russellite Bi2WO6: calculated and measured properties

Density
- calculated, r²SCANh: 9.32 g/cm³
- calculated, r²SCAN: 9.28 g/cm³
- calculated, PBEsol: 9.44 g/cm³
- calculated, HSEsol: 9.55 g/cm³
- calculated, HSE06+D3: 9.71 g/cm³
- calculated, r²SCAN+rVV10: 9.59 g/cm³
- expt.: 9.5 g/cm³

Polarization
- calculated, r²SCAN: 72.5 μC/cm²
- expt.: 42 μC/cm² (spontaneous polarisation)

Volume
- calculated, rev-vdW-DF2: 13.79 Å³/atom
- calculated, BLYP: 15.58 Å³/atom
- calculated, r²SCAN: 13.87 Å³/atom
- calculated, LDA: 13.04 Å³/atom
- calculated, PBE0: 14.1 Å³/atom
- calculated, vdW-DF-cx: 13.44 Å³/atom
- calculated, vdW-DF3-opt2: 13.68 Å³/atom
- calculated, HSE06: 14.1 Å³/atom
- calculated, PBE+D3: 13.88 Å³/atom
- calculated, PBEsol: 13.64 Å³/atom
- calculated, HSEsol: 13.46 Å³/atom
- calculated, PBE: 14.63 Å³/atom
- calculated, r²SCAN0: 13.71 Å³/atom
- calculated, vdW-DF2: 15.41 Å³/atom
- expt.: 13.55 Å³/atom (diffraction)
- expt.: 13.53 Å³/atom (296 K, diffraction)

Static dielectric constant
- calculated, r²SCANh: 41.5
- calculated, r²SCAN: 41.2
- calculated, PBEsol: 39.7
- expt.: 60 (russellite, 298 K)

Highest zone-center phonon (calculated without LO-TO splitting)
- calculated, r²SCAN: 985 cm⁻¹
- calculated, PBEsol: 963 cm⁻¹
- calculated, r²SCANh: 1007 cm⁻¹
- expt.: 816 cm⁻¹ (orthorhombic Aurivillius, powder, 300 K, Raman)

Formation energy
- calculated, PBE: -1.703 eV/atom
- calculated, optB88-vdW: -1.929 eV/atom
- calculated, r²SCAN+rVV10: -1.902 eV/atom
- calculated, HSE06, corrected for spin-orbit coupling: -1.534 eV/atom
- calculated, MS2: -1.707 eV/atom
- calculated, LDA: -2.012 eV/atom
- calculated, r²SCANh: -1.804 eV/atom
- calculated, r²SCAN+rVV10, corrected for spin-orbit coupling: -1.792 eV/atom
- calculated, r²SCAN: -1.844 eV/atom
- calculated, PBE0: -1.661 eV/atom
- calculated, HSE06: -1.646 eV/atom
- calculated, rVV10: -1.898 eV/atom
- calculated, revPBE: -1.562 eV/atom
- calculated, PBEsol: -1.767 eV/atom
- expt.: -1441 kJ/mol, or -1.659 eV/atom (formation enthalpy, oxide-melt solution calorimetry)